Calculated properties

Within PET-MAD-S 1.6 (machine-learned potential), HfAgCuIn [F-43m, No. 216] is found to have a VRH shear modulus G of 38.50 GPa, an isotropic Young's modulus in the Voigt–Reuss–Hill (VRH) scheme of 103.8 GPa, a stiffness matrix element C11 of 141.1 GPa, a stiffness matrix element C12 of 100.3 GPa, a stiffness matrix element C44 of 58.85 GPa and a Hill-averaged Poisson ratio of 0.348. W2RhNi [Pmm2] was studied in HSE06, where its DOS within ~0.2 eV of E<sub>F</sub> equals 0.487 states/eV per atom and its average band velocity magnitude at E<sub>F</sub> equals 5.702 10⁵ m/s. Within MACE-MPA-0 (machine-learned potential), VCo5 [Cmmm] (remark: without LO-TO splitting) is found to have a top zone-centre optical mode of 246 cm-1. Within PBEsol, Mg2C [Fm-3m] (+3% biaxial strain in the (001) plane) (remark: doubtful) is found to have an ε<sub>s</sub> of 20. Within PET-OMAD-S (machine-learned potential), HfPdSi [Pnma] is found to have a mean atomic volume of 16 Å³ per atom. Measurements on HfPdSi (Pnma) find a volume of 16.05 Å³/atom (diffraction). Within LDA, BaSrCa2P2O [I4mm] is found to have a mean atomic volume of 23 Å³ per atom. PdAuNiSn<sub>2</sub> [P3m1, No. 156] ((10-10)-plane biaxial strain: +1%, cell clamped out of plane) was studied in PBEsol, where its lowest optical phonon frequency at Γ (imaginary shown as negative) equals 55.56 cm-1. ZrSi<sub>2</sub> [Cmcm, No. 63] (pressurized to 3 GPa) was studied in HSE06, where its mean atomic volume equals 16 Å³ per atom. Experimentally, ZrSi2 (Cmcm) at ambient pressure has a volume of 16.79 Å³/atom (diffraction). Cs<sub>3</sub>At<sub>2</sub>IBr<sub>3</sub>Cl<sub>3</sub> [Cm, No. 8] was studied in PBEsol, where its lowest optical phonon frequency at Γ (imaginary shown as negative) equals 28.28 cm-1, its mean electronic dielectric constant ε<sub>∞</sub> equals 3.778 and its n<sub>∞</sub> (orientational average) equals 1.944. In2S3 [C2/m] (+3% biaxial strain in the (001) plane) was studied in PBEsol (remark: doubtful), where its mean electronic dielectric constant ε<sub>∞</sub> equals 8.340 and its n<sub>∞</sub> (orientational average) equals 2.888. In the lab, In2S3 (γ, P-3m1) shows a refractive index of 3.06 (300 K, As-doped). In the lab, unstrained In2S3 (I41/amd) shows an electronic permittivity of 6.5. Within N12, gamma-TeO2 [P212121] (+1.5% shear strain between [010] and [001]) is found to have a lowest optical phonon frequency at Γ (imaginary shown as negative) of 57.41 cm-1, a mean electronic dielectric constant ε<sub>∞</sub> of 4.713 and a n<sub>∞</sub> (orientational average) of 2.171. When unstrained TeO2 (P41212) is measured, the refractive index is 2.26 (at 633 nm). When unstrained TeO2 (alpha, tetragonal paratellurite, P41212) is measured, the electronic permittivity is 5.38 (single crystal, along c, 300 K, FT-IR reflectance). GaS [R-3m, No. 166] ([11-20], [0001] shear strain component = +1.5%) was studied in LDA, where its lowest optical phonon frequency at Γ (imaginary shown as negative) equals 72.38 cm-1.